Relaxed structures from a DFT study of Cu on Ce's site in CeO2 (Fm-3m)

They can include metastable forms and reference structures, such as a clean host or a free molecule. Learned potentials proposed many of the starting structures, and made any amorphous part.

A periodic cell (Ce19CuO40, charge -2, net moment 1 μB), relaxed in HSE06:
60
Lattice="-2.7188 5.4377 8.1565 8.1565 5.4377 2.7188 -8.1565 5.4377 -2.7188" pbc="T T T"
O -6.668 6.917 -1.228
Ce -2.736 2.743 -0.007
Ce -5.472 5.438 -0.029
Ce -2.736 8.133 -0.008
O -1.378 4.075 1.336
O -1.378 6.802 1.336
O -4.091 4.071 1.355
O 1.327 4.104 1.352
O 4.047 4.077 1.374
O -6.813 6.785 1.41
O -4.091 6.805 1.356
O 1.327 6.772 1.352
O 4.048 6.799 1.373
O -4.102 9.519 1.366
O -1.396 9.517 1.361
O 1.489 9.396 1.491
Ce 0.026 2.689 2.69
Ce -2.719 5.438 2.709
Ce 2.694 5.438 2.717
Cu 7.089 5.438 2.718
Ce -5.444 8.162 2.725
Ce 0.026 8.187 2.689
Ce -2.726 10.876 2.748
O -9.378 9.399 3.946
O -1.384 4.093 4.024
O -1.384 6.784 4.024
O 1.348 4.068 4.072
O -4.089 6.794 4.08
O 1.348 6.808 4.072
O 4.054 6.794 4.085
O 6.761 6.797 4.08
O -6.739 9.528 4.083
O -4.047 9.512 4.074
O -1.346 9.515 4.086
O 1.343 9.528 4.13
O -4.047 12.239 4.073
O -1.346 12.237 4.086
Ce 2.713 8.151 5.443
Ce -5.405 10.876 5.43
Ce -0.028 5.438 5.457
Ce -2.674 8.119 5.463
Ce -0.004 10.876 5.458
Ce -2.673 13.633 5.463
O -1.221 6.915 6.664
O -4.118 6.796 6.796
O 1.418 6.786 6.802
O -6.745 9.532 6.783
O -4.06 9.507 6.79
O -1.369 9.538 6.811
O 1.357 9.512 6.818
O 4.067 9.52 6.799
O -6.745 12.22 6.783
O -4.06 12.245 6.79
O -1.369 12.213 6.81
O 1.357 12.239 6.818
Ce 2.696 10.876 8.142
Ce -0.032 8.115 8.162
Ce -2.72 10.876 8.151
Ce -0.032 13.636 8.162
O 4.038 9.518 9.514

A periodic cell (Ce19CuO40, charge -3), relaxed in HSE06 with forces of up to 0.11 eV/Å left:
60
Lattice="-2.7188 5.4377 8.1565 8.1565 5.4377 2.7188 -8.1565 5.4377 -2.7188" pbc="T T T"
O -6.655 6.921 -1.221
Ce -2.719 2.72 -0.01
Ce -5.463 5.438 -0.036
Ce -2.719 8.157 -0.01
O -4.088 4.067 1.34
O -1.375 4.094 1.327
O -4.088 6.809 1.341
O -1.375 6.784 1.326
O 1.327 4.104 1.362
O 4.032 4.082 1.383
O -6.802 6.785 1.416
O 1.327 6.772 1.362
O 4.032 6.794 1.383
O -4.118 9.524 1.365
O -1.442 9.437 1.451
O 1.501 9.393 1.497
Ce 0.009 2.69 2.697
Ce -2.723 5.439 2.695
Ce 2.696 5.438 2.723
Cu 7.155 5.438 2.721
Ce -5.438 8.159 2.721
Ce 0.01 8.187 2.698
Ce -2.707 10.875 2.734
O -9.371 9.395 3.937
O -1.387 4.089 4.018
O -4.088 6.784 4.041
O -1.387 6.787 4.018
O 1.346 4.065 4.081
O 1.347 6.81 4.08
O 4.039 6.79 4.084
O -6.735 9.528 4.079
O -4.049 9.509 4.072
O -1.337 9.524 4.12
O 1.355 9.53 4.135
O -4.048 12.243 4.07
O -1.336 12.227 4.121
O 6.715 6.878 4.17
Ce 2.715 8.155 5.44
Ce -5.404 10.876 5.43
Ce -0.03 5.439 5.456
Ce -2.689 8.123 5.458
Ce 0.002 10.874 5.464
Ce -2.691 13.629 5.458
O -4.165 6.876 6.708
O -1.215 6.919 6.656
O 1.421 6.785 6.799
O -6.737 9.528 6.772
O -4.052 9.527 6.791
O -1.36 9.539 6.826
O 1.361 9.51 6.821
O 4.069 9.528 6.759
O -6.737 12.224 6.772
O -4.053 12.224 6.792
O -1.359 12.212 6.825
O 1.361 12.242 6.821
Ce -0.028 8.114 8.164
Ce -2.72 10.876 8.155
Ce 2.711 10.875 8.16
Ce -0.029 13.637 8.165
O 3.993 9.438 9.427

A periodic cell (Ce19CuO40, charge +5), relaxed in HSE06 with forces of up to 0.20 eV/Å left:
60
Lattice="-2.7188 5.4377 8.1565 8.1565 5.4377 2.7188 -8.1565 5.4377 -2.7188" pbc="T T T"
O -6.776 6.64 -1.562
Ce -2.697 2.727 -0.018
Ce -2.698 8.107 -0.018
Ce -5.267 5.417 0.067
O -6.783 6.791 1.207
O -1.397 9.565 1.232
O 1.381 9.629 1.163
O 1.413 4.021 1.297
O 1.413 6.809 1.297
O -4.092 9.48 1.312
O -1.317 4.038 1.439
O -4.035 4.077 1.356
O -4.035 6.756 1.357
O -1.317 6.796 1.439
Ce -5.429 8.128 2.645
Ce -0.038 2.71 2.717
Ce 2.757 5.416 2.651
Cu 6.996 5.417 2.654
Ce -0.037 8.121 2.717
Ce -2.777 10.854 2.664
Ce -2.681 5.417 2.77
O 1.373 9.48 3.927
O 1.372 4.077 4.002
O 6.759 6.709 3.95
O -4.041 6.797 4.044
O 1.373 6.758 4.002
O 4.064 6.79 4.031
O -6.905 9.468 4.013
O -1.4 9.494 3.98
O -1.399 12.212 3.982
O -4.136 9.496 4.065
O -4.136 12.213 4.064
O -1.319 4.028 4.26
O -1.319 6.804 4.261
Ce 0.184 5.417 5.274
Ce -2.799 8.248 5.343
O -9.702 9.98 5.348
Ce 0.005 10.854 5.328
Ce -2.798 13.461 5.343
Ce 2.727 8.144 5.364
Ce -5.471 10.854 5.436
O 1.251 6.803 6.732
O -1.317 9.403 6.717
O 1.405 9.523 6.702
O 1.405 12.186 6.702
O -1.318 12.307 6.716
O -4.028 6.72 6.795
O -6.764 9.481 6.787
O -4.058 9.505 6.794
O 4.115 9.475 6.764
O -6.764 12.228 6.787
O -4.058 12.204 6.794
O -1.549 6.284 8.064
Ce 0.18 8.285 8.126
Ce -2.673 10.854 8.149
Ce 2.793 10.854 8.06
Ce 0.18 13.422 8.126
O 1.423 9.505 9.436
O 1.423 12.204 9.436
O 4.127 9.552 9.515

A periodic cell (Ce19CuO40, charge +4, net moment 3 μB), relaxed in HSE06 with forces of up to 0.12 eV/Å left:
60
Lattice="-2.7188 5.4377 8.1565 8.1565 5.4377 2.7188 -8.1565 5.4377 -2.7188" pbc="T T T"
O -6.703 6.696 -1.798
O -4.063 4.058 -1.355
O -4.063 6.797 -1.35
Ce -2.665 2.705 -0.009
Ce -2.674 8.137 -0.007
Ce -5.26 5.417 0.086
O -6.787 6.801 1.145
O 1.379 9.421 1.095
O 1.396 4.013 1.328
O -4.047 4.082 1.349
O 1.415 6.742 1.315
O -4.089 9.481 1.325
O -1.4 9.492 1.332
O -1.333 4.074 1.443
O -4.049 6.755 1.358
O -1.324 6.78 1.45
Ce -5.424 8.142 2.65
Ce -0.09 2.743 2.746
Ce 2.763 5.416 2.668
Cu 7.131 5.415 2.665
Ce -2.736 10.86 2.659
Ce -2.691 5.422 2.77
Ce -0.095 8.11 2.759
O 1.372 9.49 3.908
O 1.376 4.087 4.035
O -4.036 6.803 4.021
O 1.377 6.768 4.027
O 4.085 6.788 4.043
O 6.803 6.795 4.036
O -6.929 9.482 4.039
O -1.399 9.506 4.025
O -1.401 12.208 4.023
O -4.152 9.502 4.076
O -4.144 12.22 4.079
O -1.318 4.037 4.268
O -1.321 6.808 4.273
Ce 0.191 5.428 5.301
Ce -0.009 10.865 5.334
Ce 2.735 8.144 5.37
Ce -2.834 8.246 5.383
Ce -2.831 13.471 5.38
Ce -5.49 10.864 5.452
O -4.016 6.808 6.726
O 1.261 6.81 6.745
O -1.315 9.469 6.732
O 1.424 9.539 6.688
O 4.124 9.483 6.735
O 1.42 12.193 6.676
O -1.316 12.276 6.725
O -4.07 9.523 6.811
O -4.07 12.19 6.815
O -1.521 6.584 7.814
O -1.702 14.964 8.013
Ce 0.172 8.342 8.118
Ce 2.833 10.86 8.084
Ce 0.178 13.387 8.128
Ce -2.664 10.858 8.162
O 4.108 9.474 9.431
O 1.429 9.537 9.461
O 1.447 12.195 9.457

A periodic cell (Ce19CuO40, charge +5), relaxed in DD-RSH-CAM with forces of up to 0.12 eV/Å left:
60
Lattice="-2.7188 5.4377 8.1565 8.1565 5.4377 2.7188 -8.1565 5.4377 -2.7188" pbc="T T T"
O -6.779 6.869 -1.563
O -4.082 4.036 -1.341
O -4.06 6.774 -1.346
Ce -2.707 2.723 -0.01
Ce -2.688 8.102 -0.01
Ce -5.266 5.421 0.097
O 1.45 9.604 0.842
O -6.789 6.782 1.213
O 1.412 4.11 1.31
O 1.39 6.827 1.333
O -4.076 9.475 1.325
O -1.355 9.548 1.258
O -4.055 4.085 1.377
O -4.049 6.744 1.361
O -1.339 6.773 1.441
O -1.334 4.033 1.452
Ce 2.766 5.418 2.656
Cu 7.064 5.421 2.669
Ce -5.421 8.115 2.662
Ce -2.764 10.847 2.66
Ce -0.075 2.749 2.778
Ce -2.692 5.41 2.778
Ce -0.064 8.05 2.769
O 1.37 9.462 3.86
O 1.372 4.062 4.023
O 1.375 6.736 4.039
O 6.748 6.718 3.985
O -4.033 6.79 4.049
O 4.065 6.797 4.046
O -6.853 9.452 4.023
O -1.403 9.486 3.995
O -1.404 12.213 3.998
O -4.121 9.488 4.077
O -4.143 12.204 4.073
O -1.317 4.021 4.265
O -1.302 6.797 4.252
O -9.55 9.737 5.005
Ce 0.209 5.392 5.306
Ce -0.002 10.838 5.326
Ce 2.733 8.131 5.376
Ce -2.813 8.272 5.354
Ce -2.815 13.428 5.359
Ce -5.501 10.842 5.465
O -1.322 9.424 6.712
O 1.411 9.512 6.677
O -1.319 12.232 6.719
O 1.418 12.16 6.699
O -4.05 6.736 6.784
O 1.228 6.784 6.765
O -4.081 9.504 6.803
O 4.118 9.458 6.778
O -4.073 12.206 6.8
O -1.7 6.748 8.076
Ce 0.173 8.319 8.131
Ce 2.81 10.846 8.066
Ce 0.166 13.361 8.114
Ce -2.667 10.846 8.161
O 1.445 9.502 9.45
O 4.142 9.533 9.521
O 1.426 12.174 9.455

A periodic cell (Ce19CuO40, charge +4, net moment 1 μB), relaxed in DD-RSH-CAM:
60
Lattice="-2.7188 5.4377 8.1565 8.1565 5.4377 2.7188 -8.1565 5.4377 -2.7188" pbc="T T T"
O -6.771 6.83 -1.605
Ce -2.687 2.716 -0.023
Ce -5.301 5.377 0.04
Ce -2.707 8.092 -0.01
O -6.792 6.797 1.191
O -1.392 9.536 1.241
O -4.054 4.071 1.33
O 1.406 4.056 1.296
O 1.389 6.734 1.291
O -4.091 9.471 1.318
O 1.43 9.46 1.336
O -1.334 4.049 1.444
O -4.048 6.743 1.35
O -1.333 6.792 1.431
Ce 2.767 5.417 2.644
Cu 7.13 5.4 2.647
Ce -2.758 10.857 2.645
Ce -5.443 8.124 2.651
Ce -0.011 8.13 2.675
Ce -0.071 2.743 2.756
Ce -2.699 5.432 2.763
O 1.366 4.084 3.998
O 6.777 6.726 3.968
O -4.057 6.812 4.029
O 1.382 6.768 3.997
O -6.873 9.488 3.992
O -1.389 9.496 3.961
O 1.379 9.489 3.988
O -1.403 12.221 3.98
O 4.079 6.79 4.051
O -4.116 9.504 4.061
O -4.128 12.222 4.074
O -1.313 4.02 4.263
O -1.333 6.788 4.26
Ce 0.206 5.43 5.27
Ce -2.788 8.27 5.317
Ce 0.006 10.858 5.338
Ce 2.733 8.155 5.37
Ce -5.488 10.849 5.44
Ce -2.808 13.442 5.358
O 1.249 6.812 6.73
O -1.31 9.415 6.698
O 1.414 9.536 6.723
O 4.112 9.487 6.749
O -1.346 12.242 6.689
O 1.395 12.192 6.692
O -4.018 6.732 6.758
O -6.733 9.5 6.775
O -4.052 9.497 6.787
O -6.791 12.22 6.787
O -4.088 12.203 6.791
O -1.648 6.632 8.033
Ce 0.17 8.308 8.132
Ce -2.664 10.847 8.143
Ce 2.783 10.876 8.06
O -1.48 14.987 8.087
Ce 0.114 13.458 8.153
O 1.43 9.515 9.455
O 4.122 9.532 9.478
O 1.43 12.207 9.476

A periodic cell (Ce19CuO40, charge +2, net moment 1 μB), relaxed in DD-RSH-CAM:
60
Lattice="-2.7188 5.4377 8.1565 8.1565 5.4377 2.7188 -8.1565 5.4377 -2.7188" pbc="T T T"
O -4.052 4.072 -1.323
O -4.254 6.815 -1.332
Ce -2.645 2.7 0
Ce 0.008 5.447 0.022
Ce -2.747 8.145 0.044
Cu 0.032 9.763 0.033
Ce -5.339 5.338 0.102
O -6.793 6.793 1.075
O -1.286 9.502 1.303
O 1.41 3.945 1.379
O -4.067 4.091 1.415
O -1.339 4.168 1.369
O 1.358 6.74 1.404
O -4.07 6.773 1.367
O -4.044 9.505 1.377
O 1.337 9.484 1.358
O -1.364 6.832 1.462
Ce 2.746 5.467 2.729
Ce -5.427 8.176 2.691
Ce -2.681 10.962 2.686
Ce -0.119 2.794 2.772
Ce -2.701 5.475 2.763
Ce 0.002 8.124 2.803
O -4.051 6.837 4.008
O -1.383 9.556 4.009
O -1.327 4.085 4.101
O 1.362 4.107 4.133
O 1.372 6.777 4.104
O 4.062 6.794 4.05
O -9.55 9.483 4.145
O -6.823 9.535 4.101
O -4.132 9.53 4.101
O 1.376 9.49 4.12
O -4.065 12.247 4.074
O -1.356 12.257 4.181
O -1.329 6.819 4.272
O 6.702 6.977 4.265
Ce 0.092 5.4 5.422
Ce -2.836 8.275 5.385
Ce -0.023 10.882 5.42
Ce 2.749 8.152 5.468
Ce -5.472 10.89 5.466
Ce -2.738 13.572 5.46
O -4.203 7.015 6.625
O 1.379 12.265 6.702
O 1.36 6.831 6.801
O -1.317 9.532 6.752
O -4.05 9.623 6.81
O 1.402 9.566 6.815
O -4.155 12.275 6.829
O 4.108 9.539 6.876
O -1.369 12.225 6.853
O -1.349 6.836 7.072
Ce 0.164 8.351 8.148
Ce 2.801 10.981 8.175
Ce 0.036 13.552 8.167
O -1.695 6.555 8.285
O 1.462 9.552 9.52
O 1.327 12.227 9.488
O 4.171 9.524 9.617

A periodic cell (Ce19CuO40, charge +1, net moment 2 μB), relaxed in DD-RSH-CAM with forces of up to 0.11 eV/Å left:
60
Lattice="-2.7188 5.4377 8.1565 8.1565 5.4377 2.7188 -8.1565 5.4377 -2.7188" pbc="T T T"
O -4.021 4.078 -1.336
O -4.265 6.817 -1.344
Ce -2.646 2.701 -0.008
Ce 0.005 5.461 0.022
Cu 0.02 9.906 0.029
Ce -5.353 5.316 0.083
Ce -2.724 8.183 0.06
O -6.792 6.795 1.049
O 1.393 3.943 1.387
O -4.077 4.083 1.393
O 4.145 4.129 1.391
O -1.357 4.168 1.352
O 1.36 6.741 1.393
O -4.057 6.781 1.376
O -4.087 9.518 1.377
O -1.364 9.495 1.363
O 1.404 9.479 1.43
O -1.345 6.83 1.466
Ce 2.738 5.484 2.736
Ce -5.429 8.166 2.686
Ce -2.662 10.928 2.675
Ce -0.129 2.79 2.768
Ce -2.709 5.484 2.754
Ce 0.009 8.158 2.789
O -4.061 6.839 4.022
O -1.364 9.564 4.041
O -1.345 4.09 4.069
O 1.337 4.102 4.141
O 1.38 6.788 4.089
O 4.075 6.795 4.057
O -9.469 9.483 4.072
O -6.774 9.544 4.108
O -4.101 9.531 4.087
O -4.086 12.254 4.098
O 1.37 9.501 4.168
O -1.356 12.261 4.181
O -1.334 6.823 4.282
O 6.721 6.97 4.252
Ce 0.068 5.368 5.434
Ce -2.826 8.277 5.378
Ce -0.023 10.895 5.431
Ce 2.745 8.14 5.47
Ce -5.467 10.903 5.461
Ce -2.749 13.605 5.48
O -4.18 7.013 6.641
O 1.353 12.28 6.674
O 1.335 6.837 6.793
O -1.304 9.532 6.766
O 4.116 9.546 6.825
O -4.037 9.625 6.792
O 1.419 9.565 6.856
O -1.389 12.231 6.858
O -4.157 12.273 6.853
O -1.351 6.838 7.101
Ce 0.169 8.361 8.167
Ce 2.826 10.942 8.205
Ce 0.025 13.582 8.158
O -1.726 6.517 8.293
O 4.106 9.521 9.53
O 1.336 12.238 9.487

A periodic cell (Ce19CuO40, net moment 1 μB), relaxed in DD-RSH-CAM with forces of up to 0.11 eV/Å left:
60
Lattice="-2.7188 5.4377 8.1565 8.1565 5.4377 2.7188 -8.1565 5.4377 -2.7188" pbc="T T T"
O -4.017 4.061 -1.332
O -4.216 6.8 -1.313
Ce -2.658 2.683 0.005
Ce 0.006 5.455 0.028
Ce -2.719 8.193 0.038
Cu 0.054 10.018 0.037
Ce -5.352 5.324 0.066
O -6.79 6.79 1.025
O 1.378 3.945 1.407
O -4.082 4.078 1.384
O 4.126 4.101 1.38
O -1.362 4.171 1.363
O 1.341 6.734 1.41
O -4.062 6.789 1.395
O -1.359 6.846 1.424
O -4.071 9.512 1.379
O -1.343 9.529 1.373
O 1.414 9.465 1.437
Ce 2.716 5.448 2.735
Ce -5.42 8.173 2.704
Ce -2.667 10.917 2.701
Ce -0.12 2.789 2.77
Ce -2.714 5.493 2.754
Ce -0.006 8.156 2.78
O -4.065 6.819 4.049
O -1.348 4.087 4.08
O 1.364 6.794 4.11
O 4.054 6.779 4.055
O -9.469 9.482 4.077
O -6.783 9.523 4.124
O -4.106 9.517 4.098
O -1.369 9.543 4.071
O -4.055 12.247 4.088
O 1.351 4.089 4.153
O -1.353 6.808 4.188
O 1.365 9.506 4.152
O -1.341 12.252 4.2
O 6.687 6.97 4.28
Ce -2.803 8.208 5.447
Ce -0.022 10.879 5.438
Ce 0.042 5.397 5.481
Ce 2.74 8.142 5.468
Ce -5.444 10.888 5.463
Ce -2.737 13.61 5.484
O -4.22 6.979 6.671
O 1.358 12.257 6.674
O 1.4 6.8 6.819
O -1.324 6.859 6.82
O 1.393 9.535 6.826
O 4.099 9.537 6.831
O -4.037 9.598 6.813
O -1.328 9.576 6.795
O -4.132 12.269 6.834
O -1.381 12.251 6.877
Ce 0.09 8.255 8.132
O -1.545 6.618 8.213
Ce 2.79 10.912 8.207
Ce 0.015 13.584 8.167
O 4.111 9.532 9.541
O 1.306 12.215 9.488

A periodic cell (Ce19CuO40, charge -2, net moment 1 μB), relaxed in DD-RSH-CAM with forces of up to 0.14 eV/Å left:
60
Lattice="-2.7188 5.4377 8.1565 8.1565 5.4377 2.7188 -8.1565 5.4377 -2.7188" pbc="T T T"
O -6.659 6.927 -1.22
Ce -2.74 2.749 -0.008
Ce -5.48 5.438 -0.034
Ce -2.74 8.127 -0.007
O -1.379 4.076 1.336
O -1.379 6.801 1.336
O -4.089 4.074 1.358
O 1.33 4.109 1.352
O 4.047 4.076 1.376
O -6.81 6.789 1.413
O -4.09 6.802 1.358
O 1.329 6.766 1.352
O 4.047 6.8 1.375
O -4.102 9.518 1.367
O -1.408 9.515 1.367
O 1.497 9.385 1.499
Ce 0.027 2.684 2.684
Ce -2.714 5.439 2.718
Ce 2.703 5.438 2.717
Cu 7.14 5.438 2.722
Ce -5.441 8.164 2.724
Ce 0.026 8.192 2.685
Ce -2.733 10.876 2.758
O -9.371 9.391 3.938
O -1.386 4.09 4.025
O -1.386 6.786 4.025
O 1.35 4.065 4.066
O -4.094 6.792 4.082
O 1.351 6.811 4.066
O 4.054 6.796 4.087
O 6.748 6.8 4.085
O -6.736 9.526 4.078
O -4.051 9.513 4.075
O -1.351 9.512 4.088
O 1.347 9.525 4.132
O -4.05 12.238 4.075
O -1.35 12.239 4.089
Ce 2.714 8.149 5.443
Ce -5.412 10.876 5.428
Ce -0.001 10.875 5.448
Ce -0.034 5.439 5.456
Ce -2.675 8.111 5.469
Ce -2.676 13.641 5.469
O -1.215 6.922 6.657
O -4.13 6.797 6.797
O 1.42 6.787 6.798
O -6.745 9.532 6.783
O -4.061 9.507 6.789
O -1.367 9.543 6.808
O 1.356 9.514 6.812
O 4.062 9.522 6.801
O -6.745 12.22 6.783
O -4.062 12.245 6.789
O -1.367 12.209 6.808
O 1.355 12.237 6.812
Ce -2.716 10.875 8.149
Ce 2.687 10.876 8.139
Ce -0.034 8.112 8.16
Ce -0.034 13.639 8.16
O 4.026 9.517 9.516

A periodic cell (Ce19CuO40, charge -3), relaxed in DD-RSH-CAM with forces of up to 0.14 eV/Å left:
60
Lattice="-2.7188 5.4377 8.1565 8.1565 5.4377 2.7188 -8.1565 5.4377 -2.7188" pbc="T T T"
O -6.659 6.923 -1.22
Ce -2.716 2.715 -0.013
Ce -5.472 5.438 -0.035
Ce -0.003 5.439 -0.001
Ce -2.715 8.161 -0.013
O -4.088 4.069 1.331
O -1.375 4.096 1.324
O -4.089 6.808 1.332
O -1.375 6.781 1.323
O 1.321 4.101 1.363
O 4.029 4.085 1.385
O -6.807 6.785 1.415
O 1.321 6.774 1.363
O 4.03 6.791 1.385
O -4.121 9.526 1.361
O -1.456 9.42 1.466
O 1.497 9.39 1.499
Ce 0.001 2.691 2.696
Ce -2.723 5.438 2.693
Ce 2.693 5.438 2.72
Cu 7.342 5.438 2.72
Ce -5.44 8.159 2.719
Ce 0 8.185 2.696
Ce -2.702 10.876 2.723
O -9.374 9.393 3.94
O -1.392 4.093 4.023
O -4.087 6.787 4.034
O -1.391 6.784 4.023
O 1.338 4.068 4.081
O 1.338 6.808 4.081
O 4.035 6.788 4.081
O -6.738 9.528 4.081
O -4.047 9.513 4.069
O -1.338 9.524 4.126
O 1.349 9.528 4.135
O -4.047 12.239 4.069
O -1.338 12.227 4.126
O 6.7 6.895 4.184
Ce 2.716 8.155 5.438
Ce -5.406 10.876 5.434
Ce -0.034 5.438 5.462
Ce -2.695 8.121 5.463
Ce -0.003 10.876 5.466
Ce -2.696 13.63 5.463
O -4.178 6.892 6.692
O -1.217 6.921 6.658
O 1.419 6.786 6.801
O -6.743 9.53 6.772
O -4.05 9.531 6.79
O -1.361 9.536 6.83
O 1.361 9.512 6.824
O 4.07 9.527 6.753
O -6.743 12.222 6.773
O -4.051 12.221 6.79
O -1.36 12.215 6.829
O 1.36 12.239 6.825
Ce -0.032 8.117 8.167
Ce 2.716 10.876 8.165
Ce -0.032 13.634 8.167
O 3.978 9.422 9.41

A periodic cell (Ce19CuO40, charge +5), relaxed in DD-RSH-CAM with forces of up to 0.26 eV/Å left:
60
Lattice="-2.7188 5.4377 8.1565 8.1565 5.4377 2.7188 -8.1565 5.4377 -2.7188" pbc="T T T"
O -6.758 6.66 -1.486
Ce -2.69 2.732 -0.023
Ce -2.69 8.103 -0.023
Ce -5.274 5.417 0.076
O -6.783 6.79 1.236
O -1.403 9.572 1.218
O 1.398 9.607 1.24
O 1.415 4.033 1.288
O 1.415 6.796 1.287
O -4.095 9.48 1.31
O -1.318 4.04 1.42
O -4.033 4.075 1.351
O -4.033 6.758 1.351
O -1.318 6.796 1.42
Ce 2.763 5.416 2.643
Cu 7.001 5.418 2.648
Ce -5.433 8.121 2.641
Ce -2.775 10.854 2.644
Ce -0.051 2.71 2.714
Ce -0.051 8.122 2.714
Ce -2.683 5.417 2.759
O 6.753 6.702 3.936
O 1.373 4.073 3.985
O -4.047 6.796 4.038
O 1.374 6.763 3.986
O 4.061 6.79 4.029
O -6.918 9.465 4.003
O -1.403 9.493 3.97
O 1.372 9.482 3.957
O -1.402 12.213 3.972
O -4.139 9.496 4.057
O -4.139 12.213 4.056
O -1.317 4.028 4.229
O -1.317 6.802 4.231
Ce 0.209 5.417 5.237
Ce -2.811 8.265 5.321
Ce 0.007 10.854 5.334
Ce -2.81 13.444 5.32
Ce 2.724 8.151 5.36
O -9.676 10.064 5.443
Ce -5.493 10.855 5.444
O 1.237 6.806 6.723
O -1.321 9.401 6.713
O 1.403 9.525 6.717
O 1.403 12.183 6.716
O -1.321 12.311 6.712
O -4.021 6.714 6.797
O -6.766 9.481 6.78
O -4.068 9.502 6.779
O 4.109 9.477 6.758
O -6.766 12.229 6.78
O -4.068 12.207 6.78
Ce 0.185 8.303 8.134
Ce -2.672 10.854 8.143
Ce 2.805 10.854 8.055
Ce 0.186 13.405 8.134
O -1.523 6.197 8.159
O 1.425 9.504 9.438
O 1.426 12.206 9.437
O 4.135 9.559 9.517

A periodic cell (Ce19CuO40, charge +4, net moment 3 μB), relaxed in DD-RSH-CAM:
60
Lattice="-2.7188 5.4377 8.1565 8.1565 5.4377 2.7188 -8.1565 5.4377 -2.7188" pbc="T T T"
O -6.727 6.783 -1.672
Ce -2.661 2.704 -0.015
Ce -2.663 8.132 -0.015
Ce -5.253 5.415 0.096
O 1.406 9.436 1.104
O -6.781 6.795 1.175
O 1.408 4.046 1.32
O 1.417 6.757 1.313
O -4.084 9.476 1.318
O -1.393 9.484 1.327
O -4.047 4.085 1.351
O -1.329 4.07 1.431
O -4.048 6.747 1.353
O -1.327 6.773 1.434
Ce -5.427 8.13 2.645
Ce -2.732 10.855 2.639
Ce 2.771 5.416 2.653
Cu 7.205 5.417 2.662
Ce -0.108 2.729 2.751
Ce -2.685 5.419 2.763
Ce -0.113 8.111 2.758
O 1.375 9.485 3.913
O 1.381 4.084 4.024
O -4.036 6.798 4.012
O 1.379 6.76 4.021
O 4.076 6.79 4.037
O 6.777 6.794 4.042
O -6.933 9.473 4.025
O -1.397 9.505 4.018
O -1.399 12.201 4.016
O -4.156 9.492 4.071
O -4.154 12.219 4.071
O -1.313 4.025 4.241
O -1.316 6.807 4.247
Ce 0.215 5.42 5.264
Ce -0.009 10.858 5.338
Ce 2.729 8.145 5.366
Ce -2.852 8.263 5.365
Ce -2.852 13.447 5.362
Ce -5.51 10.857 5.463
O -4.026 6.812 6.708
O 1.231 6.803 6.743
O -1.314 9.456 6.729
O 1.422 9.527 6.697
O 4.122 9.48 6.728
O 1.421 12.186 6.692
O -1.315 12.275 6.725
O -6.782 9.488 6.797
O -4.077 9.523 6.801
O -6.782 12.228 6.8
O -4.076 12.184 6.803
O -1.612 6.657 7.961
O -1.662 15.012 8.027
Ce 0.176 8.343 8.124
Ce 2.846 10.855 8.079
Ce 0.181 13.372 8.125
Ce -2.654 10.856 8.165
O 4.124 9.461 9.425
O 1.439 9.526 9.455
O 1.445 12.191 9.454

A periodic cell (Ce19CuO40, charge -3), relaxed in HSE06 with forces of up to 0.11 eV/Å left:
60
Lattice="-2.7188 5.4377 8.1565 8.1565 5.4377 2.7188 -8.1565 5.4377 -2.7188" pbc="T T T"
O -6.673 6.907 -1.236
Ce -2.714 2.712 -0.011
Ce -5.472 5.438 -0.038
Ce -0.005 5.438 -0.001
Ce -2.714 8.164 -0.011
O -4.089 4.068 1.336
O -1.376 4.093 1.328
O -4.089 6.809 1.337
O -1.376 6.783 1.328
O 1.327 4.102 1.364
O 4.033 4.081 1.381
O -6.803 6.788 1.415
O 1.327 6.773 1.364
O 4.033 6.795 1.381
O -1.44 9.439 1.448
O -4.119 9.523 1.364
O 1.483 9.406 1.483
Ce 0.005 2.689 2.694
Ce -2.724 5.439 2.697
Ce 2.699 5.438 2.721
Cu 7.312 5.438 2.72
Ce -5.44 8.158 2.721
Ce 0.005 8.187 2.694
Ce -2.704 10.876 2.721
O -1.385 4.088 4.022
O -4.088 6.787 4.038
O -1.385 6.789 4.022
O -9.39 9.408 3.953
O 1.342 4.068 4.082
O 1.342 6.808 4.082
O 4.037 6.79 4.083
O -6.74 9.527 4.08
O -4.05 9.51 4.071
O -1.341 9.523 4.12
O 1.353 9.526 4.134
O -4.049 12.241 4.07
O -1.341 12.228 4.12
O 6.717 6.876 4.167
Ce 2.715 8.156 5.44
Ce -5.411 10.876 5.435
Ce -0.036 5.438 5.464
Ce -2.693 8.122 5.461
Ce -0.001 10.876 5.461
Ce -2.694 13.629 5.461
O -4.161 6.873 6.709
O -1.234 6.906 6.671
O 1.416 6.787 6.799
O -6.745 9.526 6.775
O -4.055 9.528 6.79
O -1.36 9.538 6.825
O 1.36 9.51 6.823
O 4.069 9.526 6.757
O -6.745 12.226 6.775
O -4.055 12.224 6.79
O -1.36 12.214 6.825
O 1.359 12.241 6.823
Ce -0.035 8.114 8.165
Ce 2.717 10.876 8.165
Ce -0.035 13.638 8.165
O 3.995 9.441 9.428
